Relaxed structures from a DFT study of Ag on Zr's site in Pb2ZrTiO6 (R3m)

They can include metastable forms and reference structures, such as a clean host or a free molecule. Learned potentials proposed many of the starting structures, and made any amorphous part.

A periodic cell (AgO78Pb26Ti13Zr12, charge +4, atomic moments summing to 0.9 μB), relaxed in r2SCAN:
130
Lattice="11.4679 -3.3105 4.7477 8.6009 1.6552 -9.4954 2.867 8.2762 9.4954" pbc="T T T"
O 10.096 2.263 -7.571
Ti 8.571 1.668 -6.237
O 9.934 0.706 -5.287
O 7.083 0.963 -5.32
O 12.774 1.075 -5.299
O 8.745 3.317 -5.304
O 15.626 0.69 -5.248
Pb 11.447 3.29 -5.015
Zr 17.247 0.043 -3.913
Zr 11.467 0.038 -3.848
Zr 8.631 4.927 -3.818
O 5.462 1.794 -2.953
O 12.795 4.019 -3.021
O 15.805 -1.013 -2.867
O 13.076 -0.711 -2.87
O 18.83 -0.736 -2.893
O 7.02 4.093 -2.938
O 11.269 1.738 -2.775
O 17.073 1.757 -2.841
O 10.03 4.103 -2.625
Pb 8.506 1.533 -2.459
Pb 14.427 1.587 -2.497
Pb 11.527 6.702 -2.492
Ti 11.645 3.391 -1.712
Ti 5.672 3.348 -1.556
Ti 14.339 -1.66 -1.519
Ti 17.19 3.315 -1.474
O 7.007 2.396 -0.783
O 12.962 2.428 -0.734
O 14.45 -0.001 -0.578
O 18.641 2.458 -0.576
O 4.142 2.651 -0.6
O 11.71 4.953 -0.604
O 2.969 -0.011 -0.53
O 8.859 0.021 -0.516
O 15.766 2.6 -0.471
O 9.908 7.295 -0.502
O 12.809 7.558 -0.546
Pb 11.52 -0.135 -0.264
Pb 5.832 -0.009 -0.105
Pb 17.141 0.106 -0.079
Pb 8.509 4.76 -0.057
Pb 14.278 4.959 -0.106
Pb 11.498 9.863 -0.039
O 10.099 2.576 0.054
Zr 11.434 6.598 0.809
Ag 8.527 1.535 0.885
Zr 2.88 1.672 0.856
Zr 14.216 1.652 0.851
Zr 17.159 6.626 0.894
O 10.966 2.163 1.099
O 11.143 -1.424 1.821
O 7.198 0.417 1.809
O 10.137 5.239 1.813
O 12.887 0.512 1.879
O 15.81 0.971 1.867
O 4.545 1.101 1.907
O 8.053 3.22 1.928
O 2.687 3.404 1.893
O 13.81 3.376 1.928
O 19.885 3.408 1.901
O 15.692 5.558 1.873
O 7.426 5.858 1.876
O 12.972 5.859 1.94
O 18.74 5.879 1.898
O 11.307 8.334 1.881
Pb 8.588 -1.712 2.228
Pb 14.448 -1.647 2.21
Pb 17.294 3.248 2.245
Pb 8.583 8.43 2.237
Pb 5.75 3.128 2.322
Pb 14.195 8.277 2.26
Pb 11.627 3.684 2.531
Ti 5.723 -0.067 3.268
Ti 11.589 -0.048 3.263
Ti 20.062 4.949 3.282
Ti 8.558 5.038 3.294
Ti 14.43 5.051 3.268
O 11.541 1.763 3.963
O 4.327 3.985 4.048
O 9.897 -0.563 4.086
O 5.968 1.68 4.134
O 10.002 4.018 4.127
O 17.315 1.675 4.194
O 15.661 4.018 4.202
O 18.544 4.279 4.211
O 8.798 6.618 4.182
O 14.484 6.642 4.208
O 20.199 6.609 4.217
O 12.742 -0.939 4.294
O 7.171 4.314 4.289
O 12.801 4.347 4.255
Pb 8.674 1.652 4.626
Pb 14.415 1.68 4.657
Pb 5.644 6.64 4.7
Pb 17.266 6.602 4.694
Pb 11.488 6.712 4.73
Zr 5.807 3.33 5.594
Zr 17.242 3.29 5.627
Zr 8.562 8.292 5.603
Zr 11.454 3.328 5.694
O 9.975 2.348 6.587
O 15.735 2.339 6.599
O 5.502 5.059 6.613
O 17.032 5.053 6.639
O 7.115 7.299 6.631
O 4.397 7.537 6.646
O 13.012 2.536 6.676
O 7.26 2.57 6.722
O 11.255 5.09 6.682
O 12.894 7.292 6.664
O 10.186 7.655 6.673
Pb 14.407 4.902 7.033
Pb 11.465 0.014 7.082
Pb 8.585 4.928 7.067
Ti 14.329 1.641 7.973
Ti 11.475 6.58 8.022
Ti 5.749 6.651 7.999
O 8.765 3.35 8.939
O 7.066 5.668 8.925
O 18.535 5.66 8.916
O 15.668 5.96 8.942
O 12.949 0.876 9.031
O 14.495 3.303 8.954
O 12.815 5.682 8.95
O 9.943 6.003 8.999
Pb 11.396 3.239 9.477
Zr 14.286 4.984 10.397
O 12.878 3.973 11.421
O 8.341 6.744 11.41

A periodic cell (AgO36Pb12Ti6Zr5, charge +3), relaxed in r2SCAN with forces of up to 0.21 eV/Å left:
60
Lattice="5.7339 -6.621 -4.7477 -2.867 8.2762 -4.7477 5.7339 6.621 4.7477" pbc="T T T"
O 4.158 2.35 -7.573
Pb 2.907 4.77 -7.255
Ti 2.882 1.622 -6.19
O 5.819 -1.612 -5.325
O 1.328 5.677 -5.289
O 7.112 5.666 -5.331
O 4.17 0.765 -5.192
O 2.915 3.324 -5.243
O 4.256 5.954 -5.159
Pb 5.786 3.183 -5.003
Pb 0.075 3.313 -4.843
Zr 5.741 -0.009 -3.867
Zr 8.612 5.007 -3.863
Zr 2.893 4.92 -3.809
O 7.044 3.967 -3.006
O 7.402 -0.785 -2.884
O 1.27 4.085 -2.918
O 2.508 6.823 -2.888
O 4.292 8.751 -2.864
O 8.187 -3.333 -2.769
O 4.296 -1.033 -2.803
O 1.603 -0.687 -2.796
O 5.55 1.708 -2.799
O 8.392 6.662 -2.756
O 7.202 9.146 -2.846
O 4.246 4.089 -2.578
Pb 2.739 1.595 -2.478
Pb 8.667 1.66 -2.494
Pb 0.074 6.528 -2.495
Pb 5.899 6.695 -2.527
Ti 5.896 3.37 -1.685
Ti 8.547 -1.696 -1.457
Ti 2.981 -1.57 -1.457
Ti -0.057 3.319 -1.509
Ti 2.994 8.169 -1.481
O 2.887 10.015 -0.828
O 1.331 2.439 -0.717
O 7.2 2.385 -0.71
O 8.747 -0.03 -0.609
O 5.999 4.926 -0.583
O 1.278 7.702 -0.623
O 9.988 2.567 -0.455
O 7.06 7.579 -0.524
O 4.191 12.583 -0.523
O 3.081 -0.01 -0.428
O 4.133 7.271 -0.436
Pb 5.798 -0.142 -0.214
Pb 0.001 0.199 -0.07
Pb 8.586 4.929 -0.071
Pb 2.796 4.706 0.001
O 4.36 2.5 0.087
Zr 5.767 6.58 0.844
Zr 8.497 1.627 0.852
Ag 2.801 1.559 0.968
O 5.259 2.083 1.107
O 8.065 3.375 1.914
O 4.493 5.229 1.854
O 5.556 8.298 1.891
O 4.297 10.7 1.888
Pb 5.88 3.623 2.514

A periodic cell (AgO78Pb26Ti13Zr12, charge +3), relaxed in r2SCAN:
130
Lattice="11.4679 -3.3105 4.7477 8.6009 1.6552 -9.4954 2.867 8.2762 9.4954" pbc="T T T"
O 10.052 2.296 -7.583
Ti 8.581 1.695 -6.227
O 9.952 0.742 -5.291
O 7.098 0.967 -5.307
O 12.782 1.041 -5.279
O 8.728 3.339 -5.291
O 15.65 0.754 -5.248
Pb 11.53 3.256 -4.974
Zr 17.25 0.058 -3.899
Zr 11.459 0.037 -3.83
Zr 8.653 4.939 -3.804
O 12.792 4.056 -2.994
O 15.791 -0.974 -2.866
O 13.063 -0.711 -2.852
O 18.808 -0.738 -2.881
O 5.501 1.8 -2.936
O 7.007 4.135 -2.938
O 11.297 1.77 -2.802
O 17.085 1.771 -2.835
O 10.018 4.102 -2.6
Pb 14.442 1.614 -2.483
Pb 11.568 6.719 -2.486
Pb 8.483 1.54 -2.446
Ti 11.651 3.411 -1.692
Ti 14.344 -1.643 -1.516
Ti 17.188 3.328 -1.469
Ti 5.681 3.379 -1.542
O 7.049 2.475 -0.767
O 12.973 2.45 -0.73
O 14.431 0.014 -0.574
O 18.63 2.475 -0.569
O 4.179 2.628 -0.574
O 11.704 4.976 -0.597
O 2.939 0.022 -0.547
O 8.787 0.036 -0.502
O 15.766 2.596 -0.467
O 9.932 7.362 -0.492
O 12.825 7.579 -0.54
Pb 11.552 -0.144 -0.244
Pb 5.814 0.006 -0.054
Pb 17.149 0.127 -0.071
Pb 14.291 4.984 -0.099
O 10.154 2.556 0.042
Pb 8.549 4.753 -0.016
Zr 11.465 6.636 0.823
Ag 8.568 1.58 0.901
Zr 2.891 1.687 0.882
Zr 14.221 1.669 0.862
Zr 17.181 6.631 0.899
O 11.024 2.176 1.097
O 11.135 -1.408 1.836
O 7.107 0.643 1.846
O 10.177 5.306 1.837
O 12.883 0.519 1.87
O 4.426 0.907 1.91
O 15.797 0.944 1.875
O 8.221 3.301 1.912
O 2.746 3.416 1.948
O 13.821 3.388 1.937
O 19.9 3.425 1.912
O 15.705 5.565 1.878
O 7.419 5.866 1.875
O 12.998 5.872 1.928
O 18.749 5.872 1.898
O 11.31 8.355 1.897
Pb 14.479 -1.619 2.236
Pb 5.84 3.141 2.193
Pb 8.577 -1.707 2.263
Pb 17.324 3.276 2.257
Pb 8.602 8.423 2.262
Pb 14.262 8.359 2.278
Pb 11.62 3.708 2.533
Ti 5.715 -0.024 3.278
Ti 11.593 -0.027 3.268
Ti 8.565 5.017 3.281
Ti 20.073 4.962 3.287
Ti 14.436 5.072 3.267
O 11.529 1.788 3.953
O 9.905 -0.545 4.101
O 10.009 4.052 4.15
O 5.816 1.7 4.156
O 17.287 1.699 4.208
O 15.657 4.043 4.217
O 4.267 4.137 4.21
O 18.547 4.298 4.212
O 12.799 4.362 4.249
O 8.786 6.629 4.169
O 14.48 6.66 4.21
O 20.173 6.658 4.189
O 12.754 -0.894 4.304
O 7.166 4.3 4.266
Pb 8.672 1.662 4.649
Pb 14.397 1.723 4.719
Pb 5.631 6.633 4.714
Pb 17.262 6.633 4.707
Pb 11.474 6.728 4.727
Zr 17.242 3.316 5.637
Zr 5.8 3.352 5.577
Zr 8.562 8.299 5.599
Zr 11.446 3.354 5.696
O 9.966 2.36 6.588
O 15.708 2.43 6.635
O 12.995 2.538 6.647
O 5.544 5.073 6.648
O 17.052 5.082 6.642
O 7.108 7.329 6.636
O 4.382 7.52 6.645
O 7.251 2.555 6.703
O 11.263 5.104 6.687
O 12.862 7.335 6.673
O 10.173 7.645 6.669
Pb 14.397 4.88 7.046
Pb 11.484 0.059 7.108
Pb 8.587 4.958 7.083
Ti 14.368 1.637 8.026
Ti 11.467 6.608 8.033
Ti 5.758 6.674 8.009
O 8.735 3.361 8.929
O 18.548 5.688 8.917
O 12.889 0.929 9.023
O 14.443 3.366 8.954
O 7.075 5.712 8.954
O 12.819 5.731 8.958
O 9.938 5.987 8.985
O 15.675 5.977 8.958
Pb 11.441 3.246 9.482
Pb 2.907 8.239 9.48
Zr 14.287 5.004 10.404
O 12.861 4.011 11.416
O 8.43 6.724 11.431

A periodic cell (AgO36Pb12Ti6Zr5, charge +2, atomic moments summing to 1 μB), relaxed in r2SCAN with forces of up to 0.14 eV/Å left:
60
Lattice="5.7339 -6.621 -4.7477 -2.867 8.2762 -4.7477 5.7339 6.621 4.7477" pbc="T T T"
O 3.969 2.427 -7.552
Pb 2.972 4.721 -7.288
Ti 2.895 1.615 -6.15
O 5.819 -1.623 -5.327
O 1.275 5.637 -5.257
O 7.09 5.706 -5.282
O 4.193 0.766 -5.185
O 2.864 3.321 -5.213
O 4.223 5.974 -5.155
Pb 5.851 3.141 -4.904
Pb 0.16 3.327 -4.836
Zr 5.734 -0.043 -3.864
Zr 8.633 5.024 -3.861
Zr 2.918 4.906 -3.82
Ag 0.096 9.668 -3.414
O 7.12 3.95 -3.02
O 7.408 -0.736 -2.867
O 5.686 1.716 -2.874
O 1.308 4.099 -2.866
O 2.525 6.798 -2.883
O 4.147 8.843 -2.938
O 4.318 -1.075 -2.798
O 1.653 -0.637 -2.807
O 7.092 9.084 -2.802
O 8.226 -3.228 -2.722
O 8.402 6.647 -2.731
O 4.332 4.125 -2.638
Pb 8.507 1.564 -2.517
Pb 0.118 6.41 -2.506
Pb 5.942 6.737 -2.512
Pb 2.797 1.585 -2.261
Ti 5.905 3.429 -1.639
Ti 2.956 -1.598 -1.457
Ti -0.079 3.257 -1.494
Ti 2.982 8.133 -1.504
Ti 8.545 -1.737 -1.447
O 2.753 10.039 -0.937
O 7.174 2.379 -0.693
O 8.72 0.007 -0.625
O 1.335 2.46 -0.594
O 6.106 5.001 -0.616
O 1.323 7.672 -0.612
O 4.153 12.563 -0.578
O 4.187 7.339 -0.451
O 7.047 7.595 -0.505
O 3.069 -0.056 -0.449
O 10.002 2.588 -0.4
O 4.439 2.748 -0.385
Pb 5.778 -0.13 -0.236
Pb 8.603 4.939 -0.062
Pb 0.04 0.188 -0.042
Pb 2.758 4.6 -0.012
Zr 8.491 1.603 0.829
O 4.872 2.129 0.844
Zr 5.798 6.611 0.875
O 4.566 5.196 1.841
O 7.988 3.379 1.863
O 4.36 10.748 1.879
O 5.596 8.31 1.957
Pb 5.83 3.522 2.449

A periodic cell (AgO78Pb26Ti13Zr12, charge +2, atomic moments summing to 0.9 μB), relaxed in r2SCAN:
130
Lattice="11.4679 -3.3105 4.7477 8.6009 1.6552 -9.4954 2.867 8.2762 9.4954" pbc="T T T"
O 9.988 2.277 -7.616
Ti 8.561 1.671 -6.21
O 9.951 0.725 -5.306
O 15.674 0.75 -5.256
O 7.085 0.971 -5.271
O 8.696 3.324 -5.285
O 12.786 0.971 -5.248
Pb 11.57 3.21 -4.919
Zr 17.227 0 -3.873
Zr 11.433 0.006 -3.832
Zr 8.653 4.915 -3.808
O 12.839 4.023 -2.983
O 15.735 -0.961 -2.856
O 5.517 1.766 -2.877
O 11.336 1.765 -2.852
O 7.015 4.104 -2.897
O 18.768 -0.776 -2.846
O 13.032 -0.737 -2.833
O 17.056 1.735 -2.828
O 10.075 4.135 -2.653
Pb 14.394 1.558 -2.492
Pb 11.613 6.685 -2.505
Pb 8.552 1.53 -2.233
Ti 11.658 3.407 -1.652
Ti 14.332 -1.674 -1.503
Ti 5.698 3.328 -1.499
Ti 17.168 3.288 -1.457
O 12.925 2.397 -0.694
O 2.948 0.028 -0.572
O 14.401 -0.007 -0.558
O 18.599 2.424 -0.554
O 7.069 2.489 -0.629
O 11.806 5.025 -0.633
O 8.754 -0.052 -0.466
O 4.222 2.564 -0.524
O 15.743 2.572 -0.451
O 9.926 7.344 -0.473
O 12.807 7.635 -0.536
O 10.167 2.767 -0.379
Pb 11.551 -0.139 -0.256
Pb 14.314 4.97 -0.104
Pb 5.846 0.011 -0.031
Pb 17.183 0.068 -0.035
Pb 8.53 4.643 -0.014
Pb 11.468 9.852 -0.004
O 10.625 2.149 0.837
Zr 11.505 6.616 0.833
Zr 14.226 1.618 0.865
Zr 2.864 1.66 0.905
Zr 17.165 6.603 0.904
Ag 8.736 1.392 1.35
O 11.128 -1.454 1.844
O 12.736 0.589 1.787
O 10.282 5.223 1.831
O 6.879 0.776 1.897
O 15.761 0.902 1.931
O 13.735 3.382 1.875
O 19.885 3.412 1.91
O 15.741 5.489 1.895
O 7.428 5.925 1.898
O 18.763 5.872 1.892
O 13.1 5.957 1.877
O 11.265 8.322 1.918
O 4.319 0.808 1.955
O 2.74 3.401 1.951
O 8.25 3.415 2.003
Pb 5.893 3.031 2.153
Pb 8.527 -1.851 2.286
Pb 14.511 -1.681 2.264
Pb 17.306 3.241 2.279
Pb 8.584 8.312 2.292
Pb 14.269 8.364 2.281
Pb 11.562 3.535 2.464
Ti 11.552 -0.115 3.232
Ti 5.71 -0.055 3.293
Ti 8.544 4.941 3.296
Ti 20.072 4.893 3.293
Ti 14.393 5.051 3.253
O 11.388 1.771 3.832
O 8.816 6.654 4.148
O 12.797 -0.881 4.249
O 9.935 -0.607 4.157
O 5.761 1.68 4.196
O 17.258 1.671 4.23
O 9.953 4.038 4.195
O 15.612 4.003 4.213
O 12.736 4.33 4.167
O 18.517 4.275 4.197
O 14.466 6.615 4.222
O 20.149 6.627 4.191
O 4.222 4.14 4.274
O 7.128 4.349 4.309
Pb 8.668 1.592 4.71
Pb 14.428 1.705 4.744
Pb 5.66 6.614 4.719
Pb 17.222 6.602 4.723
Pb 11.449 6.677 4.721
Zr 5.8 3.326 5.587
Zr 8.599 8.267 5.613
Zr 11.43 3.348 5.668
Zr 17.246 3.289 5.654
O 9.989 2.293 6.583
O 15.708 2.406 6.649
O 12.997 2.53 6.591
O 17.049 5.067 6.643
O 7.103 7.314 6.629
O 4.386 7.503 6.634
O 7.276 2.535 6.696
O 5.529 5.052 6.682
O 11.257 5.063 6.662
O 12.846 7.306 6.681
O 10.164 7.591 6.7
Pb 11.468 0.039 7.119
Pb 8.609 4.943 7.092
Pb 14.361 4.852 7.051
Ti 14.372 1.603 8.031
Ti 5.755 6.66 8.014
Ti 11.464 6.605 8.062
O 8.736 3.323 8.93
O 14.413 3.346 8.946
O 18.543 5.687 8.944
O 12.842 0.932 8.997
O 7.06 5.693 8.975
O 12.812 5.669 8.953
O 9.927 5.923 8.981
O 15.672 5.941 8.965
Pb 11.434 3.229 9.465
Zr 14.284 4.966 10.391
O 12.844 4.005 11.427
O 8.462 6.677 11.451

A periodic cell (AgO36Pb12Ti6Zr5, charge -3), relaxed in r2SCAN with forces of up to 0.11 eV/Å left:
60
Lattice="5.7339 -6.621 -4.7477 -2.867 8.2762 -4.7477 5.7339 6.621 4.7477" pbc="T T T"
O 3.124 0.093 -7.599
O 3.713 2.716 -7.542
Ti 2.847 1.678 -6.217
O 5.566 -1.599 -5.366
O 4.355 1.01 -5.285
O 4.357 5.652 -5.343
O 1.511 5.912 -5.319
O 2.601 3.297 -5.23
O 7.208 5.936 -5.222
Pb 5.735 3.271 -4.763
Zr 5.744 -0.024 -3.904
Zr 2.871 4.98 -3.898
Zr 8.598 4.978 -3.891
Ag -0.087 9.657 -3.564
O 3.081 -3.254 -2.883
O 7.189 -0.97 -2.884
O 4.17 -0.78 -2.911
O 5.912 1.749 -2.89
O 0.159 1.794 -2.891
O 4.34 4.004 -2.903
O 1.238 4.322 -2.884
O 2.953 6.725 -2.865
O 7.046 8.754 -2.859
O 7.047 4.209 -2.838
O 1.838 9.134 -2.833
O 4.311 9.063 -2.786
Pb 5.794 -3.291 -2.494
Pb 8.572 1.533 -2.473
Pb -0.018 6.528 -2.488
Pb 5.696 6.763 -2.468
Pb 2.879 1.613 -2.27
Ti 2.851 -1.728 -1.532
Ti 8.635 -1.665 -1.513
Ti -0.043 3.297 -1.55
Ti 5.763 3.348 -1.504
Ti 2.861 8.254 -1.482
O 2.706 -0.084 -0.692
O 8.374 0.037 -0.587
O 10.121 2.34 -0.562
O 4.384 2.455 -0.648
O 1.451 2.717 -0.628
O 7.209 7.261 -0.569
O 1.45 7.414 -0.577
O 7.186 2.576 -0.501
O 5.582 4.933 -0.489
O 4.386 7.54 -0.531
O 2.787 9.924 -0.492
O 4.415 12.277 -0.509
Pb 2.891 4.601 -0.101
Pb 5.727 9.948 -0.082
Pb 0.113 0.051 -0.008
Pb 5.636 0.079 -0.043
Pb 8.551 4.993 -0.041
Zr 8.604 1.623 0.857
Zr 5.714 6.609 0.89
O 7.188 5.576 1.831
O 3.17 3.593 1.916
O 4.322 10.627 1.878
O 4.188 6.021 2.038
Pb 5.533 3.105 2.194

A periodic cell (AgO36Pb12Ti6Zr5, charge +4, net moment 1 μB), relaxed in HSE06 with forces of up to 0.13 eV/Å left:
60
Lattice="5.7339 -6.621 -4.7477 -2.867 8.2762 -4.7477 5.7339 6.621 4.7477" pbc="T T T"
O 4.137 2.291 -7.614
O 1.53 2.826 -7.568
Pb 2.89 4.633 -7.096
Ti 2.909 1.553 -6.166
O 1.393 5.619 -5.442
O 7.096 5.634 -5.366
O 5.841 -1.616 -5.328
O 4.18 0.741 -5.209
O 3.01 3.318 -5.244
O 4.281 5.971 -5.144
Pb 5.842 3.152 -4.965
Pb 2.912 -1.687 -4.809
Pb 0.048 3.327 -4.836
Zr 8.614 5.063 -3.869
Zr 5.783 -0.029 -3.825
Zr 2.912 4.922 -3.788
O 7.069 3.996 -2.981
O 7.444 -0.788 -2.857
O 1.283 4.084 -2.948
O 2.539 6.817 -2.899
O 4.323 8.758 -2.857
O 8.016 -3.418 -2.797
O 4.303 -1.053 -2.847
O 1.649 -0.621 -2.792
O 5.587 1.713 -2.843
O 8.33 6.73 -2.79
O 4.26 4.098 -2.591
Pb 2.737 1.646 -2.508
Pb 8.703 1.731 -2.503
Pb 0.117 6.512 -2.453
Pb 5.832 6.617 -2.476
Ti 5.927 3.387 -1.686
Ti 2.969 -1.542 -1.489
Ti -0.07 3.332 -1.508
Ti 3.017 8.158 -1.463
Ti 8.54 -1.629 -1.392
O 1.281 2.418 -0.77
O 2.893 9.993 -0.817
O 7.159 2.378 -0.702
O 5.986 4.933 -0.61
O 1.313 7.665 -0.626
O 8.762 -0.035 -0.543
O 9.943 2.605 -0.517
O 4.157 7.262 -0.462
O 7.079 7.595 -0.532
O 4.185 12.591 -0.547
O 3.106 -0.072 -0.414
Pb 5.79 -0.135 -0.174
Pb -0.011 0.218 -0.077
Pb 2.788 4.703 0.027
O 4.298 2.464 0.138
Ag 2.737 1.518 0.94
Zr 8.448 1.671 0.853
Zr 5.787 6.576 0.86
O 5.156 2.054 1.153
O 4.528 5.183 1.844
O 7.967 3.408 1.866
O 5.527 8.296 1.856
O 4.292 10.743 1.861
Pb 5.847 3.57 2.54

A periodic cell (AgO36Pb12Ti6Zr5, charge +3), relaxed in HSE06 with forces of up to 0.13 eV/Å left:
60
Lattice="5.7339 -6.621 -4.7477 -2.867 8.2762 -4.7477 5.7339 6.621 4.7477" pbc="T T T"
O 4.107 3.093 -7.673
O 1.585 2.528 -7.539
Pb 2.565 4.565 -7.082
Ti 2.752 1.503 -6.152
O 1.693 5.786 -5.502
O 7.208 5.641 -5.388
O 4.323 0.939 -5.333
O 2.79 3.295 -5.266
O 5.645 -1.67 -5.226
O 4.572 5.718 -4.966
Pb 5.873 3.377 -4.872
Pb 3.005 -1.74 -4.818
Pb 0.021 3.245 -4.705
Zr 5.636 0.102 -3.918
Zr 2.899 5.007 -3.851
Zr 8.686 5.053 -3.89
O 3.35 -3.282 -2.963
O 7.203 -2.342 -2.862
O 4.101 -0.718 -2.944
O 1.255 4.138 -2.899
O 8.635 6.813 -2.862
O 5.737 1.771 -2.797
O 7.014 4.228 -2.838
O 2.683 6.774 -2.842
O 1.219 9.198 -2.804
O 4.224 4.06 -2.676
O 4.171 9.131 -2.738
O 7.054 -0.955 -2.549
Pb 8.895 1.835 -2.524
Pb 5.779 6.391 -2.491
Pb 0.177 6.974 -2.537
Pb 2.98 1.813 -2.438
Ti 2.856 -1.669 -1.566
Ti 5.827 3.29 -1.501
Ti 0.036 3.451 -1.463
Ti 2.973 8.255 -1.387
Ti 8.614 -1.618 -1.305
O 1.544 2.609 -0.646
O 5.63 4.934 -0.573
O 4.426 12.16 -0.571
O 2.944 -0.271 -0.523
O 4.368 2.369 -0.486
O 10.175 2.377 -0.547
O 7.233 2.561 -0.477
O 4.23 7.334 -0.484
O 7.202 7.329 -0.463
O 1.449 7.383 -0.526
O 8.765 -0.068 -0.412
O 2.796 9.82 -0.404
Pb 2.956 5.07 -0.286
Pb 5.389 0.105 -0.061
Pb 0.092 0.335 -0.056
Ag 2.831 1.931 0.77
Zr 8.509 1.549 0.855
Zr 5.718 6.447 0.96
O 4.098 5.482 1.839
O 7.164 5.429 1.922
O 5.665 8.221 1.88
O 4.263 10.584 1.964
Pb 5.743 3.239 2.314

A periodic cell (AgO36Pb12Ti6Zr5, charge +2, net moment 1 μB), relaxed in HSE06 with forces of up to 0.12 eV/Å left:
60
Lattice="5.7339 -6.621 -4.7477 -2.867 8.2762 -4.7477 5.7339 6.621 4.7477" pbc="T T T"
O 4.194 2.844 -7.655
Pb 2.622 4.659 -7.178
Ti 2.755 1.563 -6.143
O 7.18 5.626 -5.372
O 1.515 5.74 -5.376
O 5.696 -1.659 -5.252
O 4.294 0.893 -5.319
O 2.787 3.269 -5.255
O 4.498 5.71 -5.08
Pb 5.856 3.384 -4.852
Pb 2.945 -1.774 -4.77
Pb 0.056 3.299 -4.704
Zr 5.627 0.093 -3.946
Zr 2.9 4.999 -3.891
Zr 8.673 5.036 -3.866
O 7.44 -2.188 -2.959
O 4.18 -0.863 -2.932
O 1.29 4.085 -2.87
O 8.585 6.794 -2.866
O 5.697 1.751 -2.805
O 7.007 4.192 -2.847
O 2.697 6.736 -2.832
O 1.28 9.11 -2.847
O 4.138 9.078 -2.779
O 7.286 9.117 -2.791
O 4.232 4.061 -2.699
O 7.162 -0.852 -2.619
Pb 8.886 1.827 -2.477
Pb 5.811 6.443 -2.454
Pb 0.166 6.964 -2.537
Pb 2.942 1.787 -2.38
Ti 2.881 -1.68 -1.535
Ti 5.817 3.276 -1.51
Ti 0.04 3.441 -1.448
Ti 2.958 8.268 -1.392
Ti 8.653 -1.609 -1.328
O 2.904 -0.18 -0.618
O 1.527 2.592 -0.572
O 5.656 4.947 -0.58
O 4.346 2.435 -0.463
O 10.123 2.438 -0.506
O 7.197 2.51 -0.524
O 4.23 7.346 -0.492
O 1.422 7.411 -0.544
O 7.167 7.374 -0.489
O 4.354 12.24 -0.547
O 8.751 -0.058 -0.437
Pb 3.031 5.027 -0.37
O 2.801 9.83 -0.419
Pb 5.443 0.119 -0.009
Pb 0.136 0.257 -0.002
Ag 2.85 1.863 0.804
Zr 8.53 1.555 0.89
Zr 5.719 6.501 0.96
O 8.752 3.327 1.829
O 4.168 5.508 1.863
O 7.17 5.508 1.907
O 5.665 8.256 1.915
O 4.277 10.604 1.97
Pb 5.832 3.321 2.318

A periodic cell (AgO36Pb12Ti6Zr5, charge +1), relaxed in HSE06 with forces of up to 0.12 eV/Å left:
60
Lattice="5.7339 -6.621 -4.7477 -2.867 8.2762 -4.7477 5.7339 6.621 4.7477" pbc="T T T"
O 4.297 2.589 -7.782
Pb 3.073 4.8 -7.223
Ti 2.746 1.56 -6.163
O 5.698 -1.677 -5.282
O 4.312 0.892 -5.341
O 2.857 3.298 -5.311
O 4.329 5.743 -5.328
O 7.118 5.747 -5.294
O 1.418 5.887 -5.258
Pb 5.72 3.28 -4.823
Pb 2.94 -1.662 -4.712
Pb 0.018 3.277 -4.694
Zr 5.797 -0.013 -3.865
Zr 2.845 4.962 -3.882
Zr 8.607 5.009 -3.9
O 1.325 9.007 -3.061
O 7.265 -0.969 -2.86
O 4.194 -0.757 -2.877
O 5.751 1.775 -2.887
O 1.298 4.104 -2.883
O 4.394 4.168 -2.86
O 2.876 6.753 -2.857
O 8.626 6.756 -2.861
O 7.087 4.134 -2.795
O 4.142 9.109 -2.831
O 7.298 9.078 -2.821
Pb 2.943 1.518 -2.508
Pb 5.66 6.35 -2.467
Pb 0.042 6.867 -2.477
Pb 2.613 11.454 -2.459
Pb 8.736 1.832 -2.415
Ti 2.861 -1.793 -1.509
Ti 5.82 3.272 -1.514
Ti -0.004 3.372 -1.481
Ti 8.582 -1.535 -1.405
Ti 2.99 8.21 -1.415
O 2.719 0.062 -0.626
O 4.322 2.357 -0.617
O 1.479 2.577 -0.561
O 5.669 4.928 -0.554
O 1.419 7.47 -0.611
O 2.783 9.9 -0.553
O 8.579 -0.021 -0.467
O 7.184 2.501 -0.538
O 10.051 2.465 -0.533
O 4.29 7.442 -0.487
O 7.192 7.393 -0.479
O 4.342 12.384 -0.499
Pb 5.657 0.003 -0.042
Pb 0.097 0.057 -0.041
Pb 2.858 4.831 -0.031
Ag 2.862 1.647 0.618
Zr 8.609 1.623 0.968
Zr 5.717 6.53 0.964
O 2.978 3.238 1.727
O 8.676 3.414 1.931
O 4.198 5.639 1.944
O 7.243 5.685 1.897
O 5.711 8.316 1.903
O 4.303 10.604 1.91
